Calculated properties

compound, symmetry, case, theory, calculated VBM–CBM gap [eV], experimental value
RuB2, Pmmn, +1.5% shear strain between [001] and [100], DFT-LDA, 0.00, "unstrained RuB2 (Pmmn): band gap = 0 eV (a metal, no gap)"